Simulation summary

| Crystal | Space group | System | Functional | Remark | Result | expt. |
|---|---|---|---|---|---|---|
| Ni2PdCu2 | I4/mmm | double counting: fixed, bands: r2scan, kelvin: 600 | r²SCAN+DMFT at 600 K with a fixed double counting, paramagnetic | - | DMFT-calculated electronic gap of the paramagnet 0.0 eV; maximum instantaneous local moment along a single axis (DMFT) 0.98 Bohr magnetons | - |
| Ga3WN5 | P2_1, no. 4 | - | r2SCAN | - | E_f -0.44 eV per atom | - |
| PaMoO4 | I41md | - | HSE06 | - | mean AM spin splitting at the HSE06 level 0.061 eV | - |
| Bi2SbTe5 | P-3m1, no. 164 | - | r²SCAN+rVV10 | - | magnetic moment 0.00 μ_B/atom | - |
| BaZrO2 | I4/mmm, no. 139 | - | r2SCAN | - | E_f -2.85 eV per atom | - |
| Mg2MnWN4 | Pmma | - | r2SCAN | - | magnetic moment 0.00 μ_B/atom | - |
| nitrogen dioxide | Pnma, no. 62 | (221) surface plane | r²SCAN+rVV10 | perhaps lowered by a distortion | γ_surf 0.21 J m⁻² | - |
| AgNi3Fe2O4(BO3)2 | P2_1/c, no. 14 | - | r²SCAN+U | - | E_f -1.64 eV per atom | - |
| Ga5Ge2Bi | P2_1, no. 4 | - | r2SCAN | - | mass density 6.44 g/cm^3; energy relative to the most stable decomposition products 104 meV per atom; cohesive energy Ec 2.93 eV per atom; electronic density of states at the Fermi level N(EF) 0.09 per eV per atom | - |
| V2MoO7 | P-1, no. 2 | - | r²SCAN+U+rVV10 | - | magnetic moment 0.00 μ_B/atom | - |
| Mg3SbN | P6_3/mmc, no. 194 | - | HSE06 | - | calculated smallest direct gap 0.60 eV; calculated fundamental gap including spin–orbit effects 0.31 eV | Mg3SbN (Pm-3m): smallest direct gap = 1.3 eV (film, 295 K, optical absorption onset) |
| V3Te2Se | R-3m, no. 166 | - | r²SCAN+rVV10 | - | magnetic moment 0.00 μ_B/atom | - |
| Nb2Mn3Ge | P6_3/mmc, no. 194 | - | r2SCAN | - | energy gain ΔE of the spin-spiral (SS) state vs. the lowest collinear state 0.0 meV per magnetic atom; spin-spiral rotation angle per unit length 0 ° per nm; canting angle from collinear alignment of the spin spiral's closest spins that rotate relative to each other 0.00 ° | - |
| MgAlNbWN4 | P3m1, no. 156 | - | r2SCAN | - | bulk modulus B 260 GPa | - |
| ordered Ta0.25Nb0.75C | R-3m, no. 166 | - | r2SCAN | - | bulk modulus B 318 GPa | - |
| CuFeRh2O5 | Cmc2_1, no. 36 | - | r²SCAN+U | - | calculated smallest direct gap 1.23 eV | - |
| Au3SeF | P3m1, no. 156 | - | r²SCAN+rVV10 | - | mass density 8.40 g/cm^3; cohesive energy Ec 3.04 eV per atom | - |
| ScZrO3 | R32, no. 155 | - | r2SCAN | - | mass density 4.98 g/cm^3; energy relative to the most stable decomposition products 160 meV per atom; cohesive energy Ec 7.12 eV per atom; electronic density of states at the Fermi level N(EF) 0.31 per eV per atom | - |
| Sb(TeO3)I | R32, no. 155 | - | r2SCAN | - | mass density 4.79 g/cm^3; cohesive energy Ec 3.43 eV per atom | - |
| Cu3InO6 | Cmmm | - | r²SCAN+U | - | maximum on-site magnetic moment 0.94 Bohr magnetons; magnetic polarization J 0.00 T; ferromagnetic stabilization energy relative to the lowest competing magnetic order -26 meV per magnetic atom | - |
| Mg3Sb2S | P-6m2, no. 187 | (0001) surface plane | r²SCAN+rVV10 | perhaps lowered by a distortion | γ_surf 0.37 J m⁻² | - |
| zirconyl nitrate | P-1, no. 2 | - | r²SCAN+rVV10 | - | V/N 11.9 Å³ per atom | - |
| Sb2Si3S6 | I-43m, no. 217 | - | r²SCAN+rVV10 | - | magnetic moment 0.00 μ_B/atom | - |
| Ni5O8 | R-3m, no. 166 | - | r²SCAN+U | - | E_f -0.90 eV per atom | - |
| CsBaBi | Pnma, no. 62 | - | r²SCAN+rVV10 | - | calculated smallest direct gap 1.22 eV | - |
| Ba2MgMoO6 | Fm-3m | - | r2SCAN | - | magnetic moment 0.00 μ_B/atom | - |
| brownmillerite La2Co2O5 | - | double counting: following, kelvin: 600 | PBEsol+DMFT at 600 K | - | share of the density of states projected onto magnetic ions at the poorer gap edge in dynamical mean-field theory (0 if there is no gap or a wide band sets it) 58 % | - |
| B3AsP2 | Imm2, no. 44 | - | r²SCAN+rVV10 | - | shear modulus 161 GPa; Young's modulus 363 GPa | - |
| Na7CaTi8Te16 | P-3m1, no. 164 | - | r2SCAN | the magnetic order is undecided | magnetic moment 0.28 μ_B/atom | - |
| Ca2MnNbO6 | P1, no. 1 | (01-1) surface plane | r2SCAN | - | γ_surf 1.20 J m⁻² | - |
| manganese(III) fluoride | C2/c, no. 15 | - | r²SCAN+U | - | bulk modulus B 26 GPa | - |
| BeBrCl | Cmc21 | - | G0W0 with spin-orbit coupling | - | calculated bandgap 8.47 eV | - |